First-principles data

Formula & Space group & Case & Functional & Volume per atom [A^3/atom] & observed \\
\hline
TiSc$_{5}$N$_{6}$ & C2/m, monoclinic & - & r²SCAN & 11.0 & - \\
cassiterite (SnO$_{2}$) & - & - & B3LYP & 12.4 & volume 11.92 Å³/atom (diffraction) \\
InZnBa & Pnma, orthorhombic & - & r²SCAN & 29.0 & - \\
Bi2SnTe4 & R-3m & - & HSE06+D3 & 31.9 & - \\
Sc3ZrN3 & I-43m & - & r²SCAN & 13.3 & - \\
Dy$_{4}$Te$_{3}$S$_{3}$ & C2, monoclinic & non-spin-polarized & r²SCAN & 31.4 & - \\
EuCe$_{2}$BaO$_{6}$ & Pmc2$_{1}$, orthorhombic & - & HSE & 16.3 & - \\
Ti4ZnAl11 & P4mm & - & r²SCAN & 15.5 & - \\
Rb3AlO3 & C2/m & - & r²SCAN & 19.5 & - \\
In$_{2}$SiTe & I$\bar{4}$2d, tetragonal & - & r2SCAN+rVV10 & 31.5 & - \\
Zr$_{2}$TcIn & P4/mmm & - & r2SCAN+rVV10 & 19.7 & - \\
NiAs-type ScTe & P63/mmc & - & r2SCAN+rVV10 & 25.4 & - \\
W$_{8}$Ti$_{7}$ZrTl$_{8}$O$_{40}$F$_{8}$ & Cm, monoclinic & - & r2SCANh & 15.2 & - \\
Sn$_{3}$CuNb$_{5}$ & P6$_{3}$/mcm, hexagonal & - & r2SCAN+rVV10 & 18.2 & - \\
AlAgTeS & I2$_{1}$2$_{1}$2$_{1}$, orthorhombic & - & r²SCAN & 25.6 & - \\
Mo$_{8}$TiZr$_{3}$O$_{32}$ & C2, monoclinic & - & r2SCANh & 12.7 & - \\